First-principles data

With DFT-r2SCAN, we obtain for Zr substituting for Ti (site 2 of 2) in WTi3C4 [R-3m] (1 in 12) a lattice parameter along the a axis of 3.079 Å, a c-axis lattice parameter of 30.26 Å, an average distance from the dopant site to its 6 nearest neighbors of 2.243 Å and a relative change in mean atomic volume of 1.827 %. With DFT-r2SCAN, we obtain for sodium carbide (NaC) [Immm, #71] a lattice parameter along the a axis of 4.123 Å, a lattice constant b of 5.400 Å, a c-axis lattice parameter of 6.320 Å, a crystallographic density D$_{x}$ of 1.652 g cm⁻³, a nearest-neighbor distance averaged over all atoms of 1.922 Å and an average bond length from Na to its 7 closest atoms of 2.720 Å. In experiments on it, a = 4.189 Å (powder, diffraction, on the paper's own axes). In experiments on NaC (I41/acd), the density is 1.58 g/cm³ (288 K).